Simulation summary

| Formula | Symmetry | System | Functional | Remark | Result | lab value |
|---|---|---|---|---|---|---|
| ordered In0.5Ga0.5Se0.5S0.5 | P3m1, #156 | pressurized to 2 GPa | HSE06 | - | calculated Eg 1.54 eV | - |
| Hf3Al3C5 | P63/mmc | - | rSCAN | - | DOS within ~0.4 eV of EF 0.076 states/eV per atom | - |
| Hf2N3Zr2 | R3m, #160 | (10-10) plane strained biaxially by -2.25%, remaining dimensions unchanged | GGA-PBE | - | ⟨dNN⟩ 2.230 Å; shortest N–neighbor distance in the first coordination shell 2.191 Å; largest N–ligand distance in the first coordination shell 2.309 Å | - |
| purple plague (Al2Au) | Fm-3m, #225 | - | rSCAN | - | DOS within ~0.2 eV of EF 0.289 states/eV per atom; mean magnitude of the group velocity on the Fermi surface 11.38 10⁵ m/s | - |
| AgIn | Pm-3m, #221 | - | WC | - | DOS within ~0.2 eV of EF 0.391 states/eV per atom | - |
| Ag2AuCu2In7 | P2, #3 | biaxially strained by -2% in the (001) plane | r2SCAN+D3(BJ) | - | DOS within ~0.4 eV of EF 0.333 states/eV per atom | - |
| Mo3TaW4 | Cmmm, #65 | uniaxial strain ∥ [010]: +1% | r²SCAN | - | a-axis lattice constant 3.176 Å; b lattice parameter 4.559 Å; c-axis lattice parameter 17.86 Å; D_calc 15.46 g/cc; ⟨dNN⟩ 2.728 Å; shortest Mo–neighbor distance in the first coordination shell 2.716 Å | - |
| Au2Ge2Te5 | P-3m1, #164 | in the unit cell of Ge2V2Te5 | rev-vdW-DF2 | - | DOS within ~0.2 eV of EF 0.471 states/eV per atom | - |
| ordered InAs0.25Sb0.75 | P-4m2, #115 | - | GGA-PBEsol | without LO-TO splitting | highest Γ-point phonon frequency 195 1/cm | - |
| AlN | Fm-3m, #225 | biaxially strained by -0.8% in the (111) plane | PBE+D4 | - | elastic strain energy 2.444 meV atom⁻¹; mean in-plane normal stress in the tension-positive convention -6.083 GPa | - |
| ordered Sn0.2Ge0.8Te | Cm, #8 | (001) plane strained biaxially by +2.4%, remaining dimensions unchanged | GGA-PBE | - | elastic strain energy 9.303 meV atom⁻¹; mean in-plane normal stress in the tension-positive convention 2.098 GPa | - |
| Cl2Cu | P4/mmm, #123 | - | LDA | - | volume 23.2 Å3/atom | Cl2Cu (C2/m): volume 21.92 Å³/atom (diffraction) |